At the TM level, Au4InSb3 (space group Cm) (remark: doubtful: it includes the strain energy of another functional's geometry) shows a formation energy of -0.05 eV per atom.
At the r2SCAN+rVV10 level, a Ru$_{Sc}$ center in thortveitite-type Sc$_{2}$Si$_{2}$O$_{7}$ (1 in 8) shows a net spin moment of the cell of 1 μB and a largest spin moment on one atom of 0.731 μB.
At the r2SCAN+D3(BJ) level, a neutral Se$_{i}$ center in HfTaTi$_{2}$Se$_{8}$ (space group Cm, monoclinic) (36-atom cell) shows a largest shift of a host atom of 1.189 Å.
At the WC level, the (110) surface of CaMgY2 (space group P4/mmm) (5.3 Å film) shows a density of states within about 0.2 eV of the Fermi level of 1.391 states/eV per atom.
At the r2SCAN level, a (100) film of Cs$_{2}$MoOF$_{5}$ (about 10 Å thick ({110} on the underlying cubic axes), with Cl for the outermost F) shows a magnetic moment of 0.11 μB per atom.
At the r2SCAN level, the MnPdP(100) surface (space group P4/nmm, tetragonal) (7.3 Å film) shows a mean distance to the nearest neighbour of 2.355 Å, a distance between the film's outermost nuclei of 6.091 Å and a shortest distance between two atoms of 2.341 Å.
According to HSE06+BSE, Sr$_{2}$SiO$_{4}$ (space group I4/mmm, tetragonal) has a refractive index at 589 nm with excitons of 1.977. Experiment gives Sr2SiO4 (P21/c) a refractive index of 1.732 (at 589 nm, middle principal value, immersion).
At the PBEsol level, Sc$_{3}$Ru$_{2}$Ga (space group P4/mmm, tetragonal) shows a density of states within about 0.2 eV of the Fermi level of 0.498 states/eV per atom, a shear modulus (Hill average) of 61.17 GPa, a Young's modulus (Hill average) of 157.8 GPa, an elastic constant C11 of 227.7 GPa, an elastic constant C12 of 79.87 GPa and an elastic constant C13 of 88.06 GPa.
According to r2SCAN+rVV10, a neutral Ni$_{i}$ center in SrNiGe$_{2}$ (space group P2/m, monoclinic) (32-atom cell) has a density of states within about 0.4 eV of the Fermi level of 0.412 states/eV per atom.
According to vdW-DF2, a neutral Au vacancy (site 2 of 2) in Au6AgSn (space group P-6m2) (24-atom cell) (remark: doubtful) has a density of states within about 0.4 eV of the Fermi level of 0.278 states/eV per atom.
According to r2SCAN, NiHfAs$_{2}$ (space group Pnma, orthorhombic) has a formation energy of -0.71 eV per atom.
According to HSE06, a Ta$_{Au}$ center (next to 10 Au and 2 Sn) in Au$_{5}$Sn (space group R32, rhombohedral) (1 in 20) has a substitution energy of 0.72 eV.
According to OFR2, a Ge$_{Al}$ center in NbCo$_{3}$Al$_{2}$ (space group P4/mmm, tetragonal) (1 in 8) (remark: doubtful: it includes the strain energy of another functional's geometry) has a substitution energy of 0.62 eV.
According to N12-SX, the CsRbY$_{2}$Se$_{4}$(11-20) surface (space group P-6m2, hexagonal) (6.3 Å film) has a calculated band gap of 2.50 eV.
At the r2SCAN level, a La$_{Sr}$ center in Sr$_{2}$Ag$_{4}$GaSn$_{3}$ (space group C222, orthorhombic) (1 in 6) shows a substitution energy of -0.58 eV.
According to r2SCAN-L, Ir$_{8}$Rh$_{2}$Co (space group C2/m, monoclinic) has a calculated band gap of 0.00 eV.
According to HSE06+BSE, SrSnF$_{6}$ (space group Immm, orthorhombic) has a binding energy of the lowest direct exciton of 3.111 eV, an energy of the lowest bright exciton of 5.692 eV and a refractive index at 589 nm with excitons of 1.384.
At the WC level, a Hg$_{Tl}$ center in Tl$_{3}$CO$_{3}$F (space group P6$_{3}$/m, hexagonal) (1 in 12) (remark: doubtful) shows a net spin moment of the cell of 0.497 μB and a largest spin moment on one atom of 0.124 μB.
At the r2SCAN+rVV10 level, a substitutional vanadium impurity at the Mo site (next to 1 S, 2 Se and 3 Te) in Mo$_{3}$S$_{2}$SeTe$_{3}$ (space group Cm, monoclinic) (1 in 15) (remark: doubtful: two programs disagree under rVV10) shows a lattice constant a of 13.47 Å.
At the PBEsol level, a (110) film of Sc$_{2}$PtSn (about 9 Å thick (on the ordered crystal's own axes), with Hf for the outermost Sc) shows a mean distance to the nearest neighbour of 2.774 Å, a height between the outermost atoms of 7.569 Å and a distance from a replaced site to the nearest atom of the rest of the film of 2.674 Å.
At the PBEsol level, Rh5Ge2Si (space group Pbam) shows a volume of 13.5 Å³ per atom.
At the PBEsol level, Sc$_{2}$Cu$_{2}$Bi (space group P4/mbm, tetragonal) shows an elastic constant C33 of 118.8 GPa, an elastic constant C44 of 51.66 GPa, a Poisson's ratio (Hill average) of 0.284, a longitudinal speed of sound in a polycrystal of 4.423 km/s, a transverse speed of sound in a polycrystal of 2.428 km/s and an elastic Debye temperature of 305.0 K.
According to sX-LDA, a Cu$_{Ta}$ center in M'-YTaO$_{4}$ (space group P2/c, monoclinic) (1 in 4) has a calculated widest gap near the Fermi level of 3.367 eV and a calculated gap between filled and empty levels of 1.424 eV. Measurements on YTaO4 (P2/c) find an optical gap of 5.1 eV (at an unstated temperature, from absorption and luminescence, on a powder).
According to SOGGA11, Sc substituting for W (next to 6 Se) in W3MoSe3Te5 (space group P3m1) (1 in 9) (remark: doubtful: it includes the strain energy of another functional's geometry) has a substitution energy of -1.33 eV.